Simulation summary

| Formula | Symmetry | System | Functional | Remark | Highest phonon wavenumber at q = 0 (without LO–TO splitting) [1/cm] | measured |
|---|---|---|---|---|---|---|
| ScCu2InO4 | C2/m | - | PBEsol | without LO-TO splitting | 676 | - |
| Ir₃In | Pm3̄m | - | rev-vdW-DF2 | without LO-TO splitting | 202 | - |
| Sc2I3Br3 | R3 | - | SevenNet-0+D3(BJ) (machine-learned potential) | without LO-TO splitting | 228 | - |
| Ca2ZrSnO6 | Pmm2 | - | rigid-ion Morse (force field) | without LO-TO splitting | 968 | - |
| MgCdS₂ | P3m1 | - | PET-MAD-S 1.6 (machine-learned potential) | without LO-TO splitting | 332 | - |
| Ga₄As₃P | P4̄3m | - | PBE+D3(BJ) | without LO-TO splitting | 349 | - |
| In₂AlSb₃ | I4̄m2 | +1% (001) biaxial strain, out-of-plane dimension fixed | PBEsol | without LO-TO splitting | 297 | - |
| InGaSb₂ | P3m1 | - | PBE | without LO-TO splitting | 195 | - |
| KLaTi2O6 | P4/mmm | - | PBEsol | without LO-TO splitting | 736 | - |
| antifluorite dilithium oxide | - | - | PBEsol | without LO-TO splitting | 537 | highest zone-centre phonon = 520 cm⁻¹ (antifluorite, powder, Raman spectroscopy) |
| scandium(III) nitride | F4̄3m | keeping the InN lattice | PBE | without LO-TO splitting | 406 | ScN (Fm-3m): highest zone-centre phonon = 340.7 cm⁻¹ (film, spectroscopic ellipsometry) |
| antifluorite dilithium selenide | Fm3̄m | - | PBE | without LO-TO splitting | 339 | - |
| CuAu-ordered Ga₂PAs | P4̄m2 | under biaxial strain of -3% in the (001) plane | GFN1-xTB (tight binding) | without LO-TO splitting | 313 | - |
| YInN₂ | I4₁/amd | - | PET-OMat-S+D3(BJ) (machine-learned potential) | without LO-TO splitting | 498 | - |
| Ge₃Si₇ | I4̄m2 | - | GFN1-xTB (tight binding) | without LO-TO splitting | 438 | Ge3Si7 (alloy, Fd-3m): highest zone-centre phonon = 499 cm⁻¹ (film, Raman) |
| LaB6 | Pm-3m | at 7.5 GPa | PET-MAD-S 1.6 (machine-learned potential) | without LO-TO splitting | 1145 | LaB6 (Pm-3m) at ambient pressure: highest zone-centre phonon = 1242 cm⁻¹ (A1g mode, Raman) |